Simulation summary

1. Sc2TaNbO8 (space group P2): DFT (r2SCAN) volume 11.6 Å3/atom
2. Sc2PSe (space group C2/m): hybrid DFT (HSE06) volume 19.3 Å3/atom
3. LaPtSi3 (space group I4mm): N12 volume 17.4 Å3/atom
4. Ag3AsO4 (space group P-43n), +2% biaxial strain in the (001) plane: DFT (r2SCAN) volume 14.7 Å3/atom; vs expt.: unstrained Ag3AsO4 (P-43n): volume 14.31 Å³/atom (diffraction)
5. Nb4CuAgAl6 (space group C2/m): DFT (PBEsol) volume 15.8 Å3/atom
6. In2B3Sb5 (space group R3m): hybrid DFT (HSE06) volume 23.6 Å3/atom
7. B19 WIr (space group Pmma), -2.25% biaxial strain in the (010) plane: rVV10 volume 15.1 Å3/atom; vs expt.: unstrained WIr (Pmma): volume 14.78 Å³/atom (diffraction)
8. BaZnGe (space group Cmcm): DFT (r2SCAN) volume 27.6 Å3/atom; vs expt.: BaZnGe (P63/mmc): volume 27.68 Å³/atom (diffraction)
9. SrNbNO2 (space group I4cm), +0.5% uniaxial strain along [110]: hybrid DFT (HSE06) volume 13.4 Å3/atom
10. KMg4Sb3 (space group P4/mmm), at 2 GPa: DFT (PBEsol) volume 27.8 Å3/atom
11. LiTl2GaF6 (space group P-3m1): DFT (r2SCAN) volume 15.1 Å3/atom
12. TiIrRhPt (space group Pmmm), +1.5% uniaxial strain along [100]: DFT (PBEsol) volume 14.2 Å3/atom
13. ZnTiGa2 (space group P4/mmm): hybrid DFT (HSE06) volume 15.0 Å3/atom
14. BaSr3Ca4Sb4 (space group Amm2): hybrid DFT (HSE06) volume 35.5 Å3/atom
15. NaCl-type ZnSe, +3% biaxial strain in the (001) plane: HSE03 volume 19.7 Å3/atom; vs expt.: unstrained ZnSe (F-43m): volume 22.55 Å³/atom (diffraction)
16. Mg2Zr3O8 (space group C2/m): DFT (r2SCAN) volume 12.9 Å3/atom